First-principles data

crystal, symmetry, method, remark, longitudinal sound velocity v_l (polycrystalline) [km/s], transverse elastic wave velocity in the polycrystal [km/s], Debye temperature derived from elastic moduli [K], experiment
tiemannite (HgSe), -, DFT-LDA, -, 3.054, 1.344, 148.5, "Debye temperature 151 K (from elastic constants, 10 MHz pulse-echo elastic constants)"
cubic Co2FeMg, "Fm-3m, no. 225", SevenNet-0 (machine-learned potential), -, 5.937, 2.739, 396.6, -
wurtzite Si0.5Ge0.5, "P6_3mc, no. 186", GFN1-xTB (tight binding), -, 5.918, 3.249, 378.4, -
cubic PbSrTi2O6, "Fm-3m, no. 225", MACE-MPA-0+D3(BJ) (machine-learned potential), -, 6.937, 3.936, 566.2, -
B2 YAu, Pm-3m, PET-MAD-S 1.6 (machine-learned potential), -, 3.424, 1.729, 202.0, -
cubic YB6, "Pm-3m, no. 221", SevenNet-l3i5 (machine-learned potential), -, 8.037, 3.613, 565.9, "Debye temperature 706 K (CaB6-type cubic, single crystal, calorimetric, low-temperature specific heat)"
fcc Fe, "Fm-3m, no. 225", PET-OMat-S (machine-learned potential), not the ground state, 5.152, 3.327, 499.1, "Fe (Im-3m): longitudinal speed of sound 5920 m/s, or 5.92 km/s (acoustic wave velocities); Fe (cubic): transverse speed of sound 3.23 km/s (0 K); Fe (phase not stated): Debye temperature 453 K (32 to 95 K, calorimetric, heat capacity Debye fit)"
cubic Co2P, "Fm-3m, no. 225", PET-OMat-S (machine-learned potential), -, 7.154, 3.946, 581.4, -